First-principles data

- bixbyite Y2O3: r2SCAN0 cell parameter a 10.570 Å; vs observed: a = 10.6 Å
- zinc-blende BeSe: r2SCAN+D4 cell parameter a 5.144 Å; vs observed: a = 5.139 Å (sphalerite, 298 K)
- orthorhombic NaSc(SeO3)2 (Pnma): B3LYP cell parameter a 13.122 Å, lattice constant b 5.538 Å, lattice constant c 8.284 Å; vs observed: a = 12.807, b = 5.465, c = 8.141 Å (298 K, diffraction, on the paper's own axes)
- phenakite-type Li2BeF4: LDA cell parameter a 13.020 Å, lattice constant c 8.703 Å; vs observed: a = 13.29, c = 8.91 Å (diffraction)
- 2H-SnS2: BLYP (remark: it relaxed far from the starting structure) cell parameter a 3.795 Å, lattice constant c 10.719 Å; vs observed: a = 3.638, c = 5.88 Å (CdI2 (brucite) type, one-layer hexagonal, single crystal, 300 K, single-crystal X-ray diffraction)
- CrSi (P213): BLYP cell parameter a 4.664 Å; vs observed: a = 4.629 Å (cubic B20, X-ray diffraction)
- CuInTe2 (I-42d): HSE06+D3 cell parameter a 6.137 Å, lattice constant c 12.307 Å; vs observed: a = 6.179, c = 12.36 Å
- cubic ScNi intermetallic (Pm-3m): vdW-DF3-opt2 cell parameter a 3.138 Å; vs observed: a = 3.171 Å (CsCl type)
- monoclinic Li2ZrO3 (C2/c): PBE cell parameter a 5.457 Å, lattice constant b 9.073 Å, lattice constant c 5.456 Å, unit cell parameter beta 112.79 °; vs observed: a = 5.427, b = 9.031, c = 5.423 Å (powder X-ray diffraction, on the paper's own axes)
- triclinic TlInP2Se6 (P-1): HSEsol cell parameter a 6.432 Å, lattice constant b 7.672 Å, lattice constant c 12.088 Å, lattice angle α 101.54 °, unit cell parameter beta 93.42 °, unit-cell parameter γ 111.93 °
- orthorhombic LaNi intermetallic (Cmcm): vdW-DF-cx cell parameter a 3.790 Å, lattice constant b 10.645 Å, lattice constant c 4.320 Å; vs observed: a = 3.907, b = 10.81, c = 4.396 Å (on the paper's own axes)
- tetragonal palladium selenide PdSe (P42/mbc): LDA cell parameter a 11.474 Å, lattice constant c 6.934 Å; vs observed: a = 11.565, c = 6.998 Å
- β-KBH4: LAK cell parameter a 4.635 Å, lattice constant c 6.495 Å; vs observed: a = 4.7, c = 6.598 Å (10 K, X-ray powder diffraction)
- tetragonal thallium lead telluride Tl4PbTe3 (I4/mcm): B3LYP cell parameter a 9.200 Å, lattice constant c 13.969 Å; vs observed: a = 8.856 Å (tetragonal)
- Sc5Si3 (P63/mcm): HSE06 cell parameter a 7.872 Å, lattice constant c 5.826 Å; vs observed: a = 7.861, c = 5.812 Å (cell quoted from ICSD entry 23932)
- RbCuZrSe3 (Cmcm): BLYP cell parameter a 4.022 Å, lattice constant b 15.911 Å, lattice constant c 10.493 Å; vs observed: a = 3.895 Å (single crystal, 293 K, single-crystal X-ray diffraction, on the paper's own axes)
- hexagonal Th7Rh3 intermetallic (P63mc): PBE cell parameter a 10.048 Å, lattice constant c 6.305 Å; vs observed: a = 10.031, c = 6.287 Å (D102)
- cubic lithium zinc germanide Li2ZnGe (F-43m): BEEF-vdW cell parameter a 6.197 Å; vs observed: a = 6.114 Å (cubic, single crystal, 173 K, single-crystal X-ray diffraction)
- Magnéli phase Ti4O7: r²SCAN cell parameter a 5.614 Å, lattice constant b 6.935 Å, lattice constant c 7.124 Å, lattice angle α 64.16 °, unit-cell parameter γ 74.81 °; vs observed: a = 5.593 Å (X-ray diffraction, on the paper's own axes)
- stannite Cu2ZnGeSe4 (I-42m): HSE06+D3 cell parameter a 5.515 Å, lattice constant c 11.099 Å; vs observed: a = 5.61 Å (reported as stannite, Cu/Zn disorder likely, X-ray diffraction)
- β-PbF2: BLYP cell parameter a 6.063 Å; vs observed: a = 5.954 Å (fluorite or antifluorite type)
- orthorhombic Ba2SiO4 (Pnma): revPBE+D3 cell parameter a 7.516 Å, lattice constant b 5.816 Å, lattice constant c 10.287 Å; vs observed: a = 7.507, b = 5.811, c = 10.22 Å (powder XRD, on the paper's own axes)
- monoclinic CrS: HSE06 cell parameter a 3.937 Å, lattice constant b 5.896 Å, lattice constant c 6.190 Å, unit cell parameter beta 103.90 °
- rhombohedral CsGeCl3 (R3m): LAK cell parameter a 7.711 Å, lattice constant c 9.522 Å